Computed values

compound, space group, functional, result, observed
HgMnBr4, R-3m, r2SCAN+U+rVV10, magnetic moment at the Mn site 4.59 Bohr magnetons, -
Cr1 O8 V1 Y2, F222, r2SCAN+U, magnetic moment at the Cr site 0.78 Bohr magnetons, -
Na2Np2HfS6, C2/m, DFT-r2SCAN, magnetic moment at the Np site 3.59 Bohr magnetons; magnetic moment at the Hf site 0.06 Bohr magnetons, -
K5Cd3F12, P-62m, DFT-r2SCAN, magnetic moment at the Cd site 0.07 Bohr magnetons, -
EuCu2, Imma, DFT-r2SCAN, magnetic moment at the Eu site 6.76 Bohr magnetons, -
Cs2 Li2 S4 U1, C2/m, r2SCAN+rVV10, magnetic moment at the U site 1.91 Bohr magnetons, -
La1 Mn1 Ni4, Cmmm, DFT-r2SCAN, magnetic moment at the La site -0.11 Bohr magnetons; magnetic moment at the Mn site 3.63 Bohr magnetons, "La1 Mn1 Ni4 (alloy, P6/mmm): ordered moment 3.25 μB (for Mn, 30 K, neutron powder diffraction)"
F8 Na1 Np2, P-1, DFT-r2SCAN, magnetic moment at the Np site 3.05 Bohr magnetons, -
Co1 In1 La2, P4/mmm, DFT-r2SCAN, magnetic moment at the La site -0.17 Bohr magnetons; magnetic moment at the Co site 1.67 Bohr magnetons; magnetic moment at the In site 0.04 Bohr magnetons, -
Au2 Ga1 Sr5, I4/mcm, DFT-r2SCAN, magnetic moment at the Ga site -0.06 Bohr magnetons, -
UPu4S10, I4/m, DFT-r2SCAN, magnetic moment at the U site 1.55 Bohr magnetons; magnetic moment at the Pu site 4.25 Bohr magnetons, -
F6 Hg3 Re1, C2/m, r2SCAN+rVV10, magnetic moment at the Re site 0.91 Bohr magnetons, -
C14H8CuN8, Cc, r2SCAN+rVV10, magnetic moment at the Cu site 0.68 Bohr magnetons, -
Ce1 Pu3 Rb4 S8, R-3m, r2SCAN+rVV10, magnetic moment at the Ce site 0.99 Bohr magnetons; magnetic moment at the Pu site 4.76 Bohr magnetons, -
Eu3Mn2CmO8, Amm2, r2SCAN+U, site-projected magnetic moment of curium 6.32 Bohr magnetons, -
Cu2 Hf4 O1, Fd-3m, DFT-r2SCAN, magnetic moment at the Cu site 0.05 Bohr magnetons, -